Simulation summary

formula  symmetry  system  method  remark  highest phonon wavenumber at q = 0 (without LO–TO splitting) [1/cm]  lab value
LaTaO4  P2/c  -0.5% uniaxial strain along [001]  PBEsol  without LO-TO splitting  778  unstrained LaTaO4 (P21/c): highest zone-centre phonon = 832 cm⁻¹ (polycrystal, 97.5% dense, infrared reflectivity fit)